Calculated properties

HSE06@PBE run on Ge2BiSbS5 (Cm) finished: computed minimum vertical band gap = 0.810 eV
HSE06 run on Cs2PdC2 (P-3m1, #164) finished: computed minimum vertical band gap = 2.593 eV
HSE06 run on YAl5N6 (P3m1, #156) finished: computed minimum vertical band gap = 3.760 eV
LDA run on Cu2InGaO4 (Pnnm, #58), +2% biaxial strain in the (100) plane finished: computed minimum vertical band gap = 0.247 eV
PBE0@PBE run on Bi2As2SeTe2S3, ultrathin sheet finished: computed minimum vertical band gap = 1.877 eV
PBEsol run on NaYZr2O6 (Amm2, #38) finished: computed minimum vertical band gap = 3.792 eV
LDA run on SnCaHf2O6 (Amm2, #38) finished: computed minimum vertical band gap = 3.245 eV
RPBE run on sellaite (MgF2) finished: computed minimum vertical band gap = 6.601 eV; vs experiment: band gap 12.4 eV (reflectance)
PBEsol run on YAlSe3 (P6_3/mmc, #194) (remark: doubtful: the gap is so narrow that the bands may be crossed or inverted) finished: computed minimum vertical band gap = 0.098 eV
HSE06+D3(BJ) run on Cs3Rb5O4 (Cm), Cm order with 58% unlike pairs finished: computed minimum vertical band gap = 1.479 eV
HSE06@PBE run on Ta2O5 (I4/mmm, #139), at 5 GPa finished: computed minimum vertical band gap = 3.553 eV; vs experiment: Ta2O5 (Amm2) at ambient pressure: band gap 4.0 eV (powder, diffuse reflectance)
PBE run on AgCd2InS4 (Pmn2_1, #31) finished: computed minimum vertical band gap = 0.797 eV
HSEsol run on YCdInO4 (R3m), at 7.5 GPa finished: computed minimum vertical band gap = 2.485 eV
HSE06 run on SnPbSeTe (R3m, #160) finished: computed minimum vertical band gap = 0.605 eV
PBEsol run on Ta2NbVO10 (Pmm2, #25) finished: computed minimum vertical band gap = 1.633 eV
PBEsol+D3 run on In4P3As (Amm2, #38), +1% uniaxial strain along [001] finished: computed minimum vertical band gap = 0.191 eV